Calculations on Rb2TlFeF6 (space group P21/c) with r2SCAN+U yield a largest spin moment within a sphere of 4.09 μB and a best other order less best altermagnet of -1.7 meV per magnetic atom.

With r2SCAN+U, we obtain for tavorite iron fluorosulfate (space group C2/c, no. 15) a largest spin moment within a sphere of 4.04 μB and a best other order less best altermagnet of -1.9 meV per magnetic atom. In experiments on it, the ordered moment is 4.32 μB (for Fe, 2 K, neutron powder diffraction).